First-principles data

Ca2Pt2Zn15 [R-3m, rhombohedral] / r2SCAN / formation energy per atom: -0.33 eV/atom
Sr2MgIn3 [Cm, monoclinic] / r2SCAN / orbital-resolved DOS at E_F for Sr 4d (eV⁻¹ per Sr atom): 0.36 / orbital-resolved DOS at E_F for In 5s (eV⁻¹ per In atom): 0.027 / orbital-resolved DOS at E_F for In 5p (eV⁻¹ per In atom): 0.39
Cs3Tl3CdCl8 [R-3m] / r2SCAN+rVV10 / conduction-band density-of-states effective mass: 0.75 m_0 / CB effective density of states at room temperature: 1.6e+19 cm^-3 / energy separation between the two lowest conduction bands: 0.34 eV / m_h: 2.2 m_0 / hole density-of-states effective mass: 3.0 m_0 / valence band effective density of states N_v at room temperature: 1.3e+20 cm^-3
Pt6GaSn [P4/mmm, tetragonal] / r2SCAN / abs. cross section per particle volume (small sphere in water, 400–700 nm): 9.3 μm²/μm³ / abs. cross section per particle volume (small sphere in water, 700–1350 nm): 2.1 μm²/μm³
Ag3SeS [C2/m] / r2SCAN / perceptual lightness L*: 56 / CIELAB a*: 11 / color parameter b*: 2 / CIE 1976 a,b chroma: 11
AgIn4 [I4/m, tetragonal] / r2SCAN / ε_2 at 0.5 eV excluding the intraband (Drude) term: 122 / ε_2 at 0.75 eV excluding the intraband (Drude) term: 99 / ε_2 at 1 eV excluding the intraband (Drude) term: 54 / ε_2 at 1.25 eV excluding the intraband (Drude) term: 46 / ε_2 at 1.5 eV excluding the intraband (Drude) term: 33 / ε_2 at 2 eV excluding the intraband (Drude) term: 16
La4PNS2 [P2/m, monoclinic] / r2SCAN / D(E_F): 0.34 per eV per atom
KBaHg4 [Imm2, orthorhombic] / r2SCAN / average Bader volume per K atom: 21.6 Å^3 / average Bader volume per Ba atom: 29.8 Å^3 / average Bader volume per Hg atom: 33.9 Å^3
HfMnRh2 [P4/mmm, tetragonal] / r2SCAN / reflectivity at 450 nm: 51 % / reflectivity at 550 nm: 53 % / reflectivity at 633 nm: 56 % / reflectivity at 650 nm: 56 %
CaPb3S4 [Cmmm] / r2SCAN+SOC / valence-band spin splitting: 0.00 meV / spin-splitting coefficient α_VB: 0.00 eV Å / spin splitting of the conduction band: 0.00 meV / coefficient α of the linear-in-k spin splitting in the conduction band: 0.00 eV Å
Sr2Ni15Cu2 [R-3m] / r2SCAN / mean atomic volume: 12.9 Å³/atom
NbVW4Mo2 [P-4m2, tetragonal] / r2SCAN / average Bader volume per Nb atom: 13.4 Å^3 / average Bader volume per V atom: 10.5 Å^3 / average Bader volume per W atom: 17.5 Å^3 / average Bader volume per Mo atom: 15.9 Å^3
CuAsO4 [I41md, tetragonal] / r2SCAN shifted to the HSE06 gap / ordinary refractive index at 589 nm: 3.75 / index of refraction along c at a wavelength of 589 nm: 3.20
C18H16O6 [P-1, triclinic] / r2SCAN+rVV10 / mean atomic volume: 9.1 Å³/atom [experiment: volume = 9.57 Å³/atom (223 K, diffraction)]
Sc2P3N7 [P-421m] / r2SCAN shifted to the HSE06 gap / n_∞: 2.24 / high-frequency dielectric constant: 5.00 / refractive index n (λ = 589 nm): 2.29 / long-wavelength birefringence: 0.079 / birefringence Δn at 589 nm: 0.089 / constringence: 31
Ba3Ir2Ga4 [C2/m, monoclinic] / r2SCAN / number of 5p electrons per barium atom in filled states: 5.9 / E_F-referenced center of mass of the occupied Ba 5p partial DOS: -13.78 eV / number of 5d electrons per iridium atom in filled states: 8.2 / E_F-referenced center of mass of the occupied Ir 5d partial DOS: -2.40 eV / number of 4s electrons per gallium atom in filled states: 1.4 / E_F-referenced center of mass of the occupied Ga 4s partial DOS: -6.10 eV
Ti7Al [Fm-3m] / r2SCAN / μ_0M: 0.030 T / spin polarization at the Fermi level: 1 %
C18H16N4O2S [P1, triclinic] / r2SCAN+rVV10 / shortest H–N distance: 1.02 Å / shortest C–H distance: 1.08 Å / shortest C–O distance: 1.24 Å / shortest C–N distance: 1.33 Å / d_NN(C–C): 1.38 Å / shortest C–S distance: 1.72 Å
AgTa3O8 [P21/c, monoclinic] / HSE06 / calculated band-gap energy: 3.78 eV
Ti5Pt6Al [Cmmm] / r2SCAN / D(E_F): 0.56 per eV per atom
Sc8C4O [R-3m, rhombohedral] / r2SCAN / ε_2 at 0.5 eV excluding the intraband (Drude) term: 19 / ε_2 at 0.75 eV excluding the intraband (Drude) term: 19 / ε_2 at 1 eV excluding the intraband (Drude) term: 13 / ε_2 at 1.25 eV excluding the intraband (Drude) term: 9.9 / ε_2 at 1.5 eV excluding the intraband (Drude) term: 12 / ε_2 at 2 eV excluding the intraband (Drude) term: 12
YAl3O6 [C2/c, monoclinic] / r2SCAN / average Bader charge of Y: 2.28 e / average Bader charge of Al: 2.57 e / average Bader charge of O: -1.66 e
NiPt3O6 [Cmmm, orthorhombic] / r2SCAN+U / zz component of the Ni electric-field-gradient tensor in its principal axis system: 7.66 ×10²¹ V/m² / EFG asymmetry (Ni): 0.65 / magnitude of the Ni quadrupole coupling constant: 30.0 MHz / highest Ni NQR frequency: 16.0 MHz
C6H8ClNO3 [P21/c, monoclinic] / HSE06 / calculated E_g (direct): 4.20 eV / calculated E_gap with SO coupling: 4.16 eV